GFN1-xTB (tight binding) gives Sn5Si3 (P3m1) (+0.75% biaxial strain in the (0001) plane) an E_strained − E_unstrained of 0.892 meV/atom and a direction-averaged in-plane stress σip (positive for tension) of 0.628 GPa.
MACE-MPA-0 (machine-learned potential) gives ordered Ga0.5Al0.5N (No. 26) a cell volume per atom of 11.2 Å³/atom.
PET-OMat-S+D3(BJ) (machine-learned potential) gives SrPbAsI (No. 25) a cell volume per atom of 45.5 Å³/atom.
GGA-PBE gives LuGaAl2O6 (No. 146) (remark: without LO-TO splitting) a highest-frequency Γ mode without LO–TO splitting of 671 cm⁻¹.
GGA-PBEsol gives CoNiSn8 (C222) a ρ_calc of 8.086 g cm⁻³, a ⟨dNN⟩ of 2.667 angstrom, a lattice constant a of 6.242 angstrom, a b of 11.49 angstrom, a lattice constant c of 6.112 angstrom and an average distance from the Ni site to its 8 nearest neighbors of 2.695 angstrom.
Measurements on unstrained GeSe (orthorhombic layered, Pnma) find a smallest direct gap of 1.21 eV (300 K, photoreflectance). rev-vdW-DF2 predicts that orthorhombic germanium monoselenide ((100) in-plane biaxial strain of -2%) has a calculated min. direct gap of 0.607 eV.
revTPSS predicts that Ag5CuSn2 (No. 25) (-3% biaxial (100) strain at constant perpendicular cell length) has a DOS within ~0.2 eV of EF of 0.229 states/eV per atom.
GW (G0W0 from PBE) predicts that caesium hexafluorotitanate (No. 164) has a calculated min. direct gap of 8.834 eV.
PET-OMAD-S (machine-learned potential) predicts that a two-dimensional crystal of MoSSe (strained +4.8% along both in-plane axes) has an E_strained − E_unstrained of 59.88 meV/atom and a mean in-plane 2D stress (positive = tensile) of 6.199 N/m.
GGA-PBEsol predicts that MgGeN2 (Pna21) (on the lattice of MgSiN2) has a static relative permittivity of 8.1.
HSE06@PBE gives Ba4Zn2AsPBi2 (Cm) (+3% biaxial strain in the (001) plane) a calculated min. direct gap of 0.850 eV.
LDA predicts that indium(I) oxide (No. 224) (remark: without LO-TO splitting) has a highest-frequency Γ mode without LO–TO splitting of 336 cm⁻¹.
In the lab, Ge (diamond structure, Fd-3m) shows a bulk modulus of 77 GPa (single crystal). r²SCAN gives simple cubic germanium a compression modulus of 79 GPa.
GGA-PBE predicts that ordered SrTe0.75Se0.25 (No. 221) has a cell volume per atom of 36.4 Å³/atom.
r²SCAN gives AgInPb2 (No. 187) a DOS within ~0.2 eV of EF of 0.416 states/eV per atom.
GGA-PBEsol predicts that Ti2Ni2GeSi3 (No. 6) has a ΔHf of -0.49 eV per atom.
r²SCAN gives ordered Hf0.5Ti0.5Se2 (No. 11) a cell volume per atom of 22.0 Å³/atom.
In experiments on unstrained ZnTe (P63mc), the volume is 27.59 Å³/atom (diffraction). PET-OMat-S (machine-learned potential) predicts that wurtzite zinc telluride (No. 186) ((0001) in-plane biaxial strain of +0.8%) has a cell volume per atom of 29.9 Å³/atom.
As measured, SiO2 (P3221) has a volume of 12.54 Å³/atom (diffraction). LDA gives silicon dioxide (No. 141) a cell volume per atom of 8.5 Å³/atom.
r2SCANh gives CuMnO2 (No. 2) (external pressure of 4.5 GPa) a magnetic moment of 0.00 Bohr magnetons per atom.
rev-vdW-DF2 predicts that PbSnPF (No. 38) has a DOS within ~0.2 eV of EF of 0.237 states/eV per atom and a mean magnitude of the group velocity on the Fermi surface of 4.816 10⁵ m/s.
PET-OMat-S (machine-learned potential) gives HfZrNb2O8 (No. 25) a compression modulus of 162 GPa.
GGA-PBE predicts that BaLa2Zr (P-6m2) has a DOS within ~0.2 eV of EF of 1.483 states/eV per atom.
GGA-PBE predicts that PtNi5Al2 (No. 166) has a cell volume per atom of 12.1 Å³/atom.
PBEsol+SOC predicts that PbSi4Ge5 (No. 119) has a DOS within ~0.2 eV of EF of 0.071 states/eV per atom.
GFN1-xTB (tight binding) gives ordered ZrS0.5Se1.5 (No. 156) (remark: doubtful: it relaxed to a cell whose proportions differ from the given one's by over 8%) a cell volume per atom of 23.1 Å³/atom.
GW (G0W0 from PBE) predicts that In2AlGaO6 (R3) has a calculated band gap Eg of 3.35 eV.
r²SCAN gives ordered CdS0.5Te0.5 (No. 123) (remark: without LO-TO splitting) a highest-frequency Γ mode without LO–TO splitting of 168 cm⁻¹.
WC predicts that HgZn3Se2Te2 (No. 25) (+1.5% [100] uniaxial strain, lateral dimensions fixed) (remark: doubtful: the gap is so narrow that the bands may be inverted) has a conduction-band effective mass of 0.04 m₀.
RPBE gives a two-dimensional crystal of GeSb2S4 (strained -1% along both in-plane axes) (remark: doubtful) a conduction band minimum below the vacuum level of 4.56 eV.
SevenNet-l3i5+D3(BJ) (machine-learned potential) predicts that ordered GaSe0.75S0.25 (No. 156) has a cell volume per atom of 23.8 Å³/atom.
GGA-PBE gives TiSiO4 (P-3m1) (on the lattice of GeSiO4) a ⟨dNN⟩ of 1.659 angstrom and an average distance from the Ti site to its 4 nearest neighbors of 1.743 angstrom.